DFT results

1. ordered CuCNSe0.5S0.5 (Pm, No. 6): PBEsol+D3(BJ) (remark: doubtful: it includes the strain energy of another functional's geometry) formation energy per atom 0.27 eV/atom
2. HRhS2 (Pmn21), -1.6% biaxial strain in the (010) plane: HSE06+D3 mean atomic volume 15.6 Å^3/atom
3. C3H3BrN2O3 (P21/m, No. 11), -1% (001) biaxial strain: rVV10 effective mass of electrons 3.81 m_e
4. Mn3N (P6322, No. 182), +0.8% (10-10) biaxial strain: PBEsol+DMFT max. long-lived d moment (PM state) 3.198 Bohr magnetons, largest unscreened (instantaneous) d-shell local moment 3.463 Bohr magnetons
5. Ti5Pt (Cmmm, No. 65), +3% [010] uniaxial strain: r2SCAN largest Ti–ligand distance in the first coordination shell 3.443 Å, avg. transverse strain εT -0.824 %
6. TiMoReSe6 (Cm, No. 8): r2SCAN+rVV10 formation energy per atom -0.78 eV/atom
7. CaMg5As4 (P-3m1), +2% biaxial strain in the (0001) plane, other dimensions held: LMBJ calculated band gap 1.41 eV
8. 1T-tantalum(IV) sulfide: HSE06+D3(BJ) mean atomic volume 18.0 Å^3/atom; vs measured: TaS2 (Fmm2): volume = 35.06 Å³/atom (diffraction)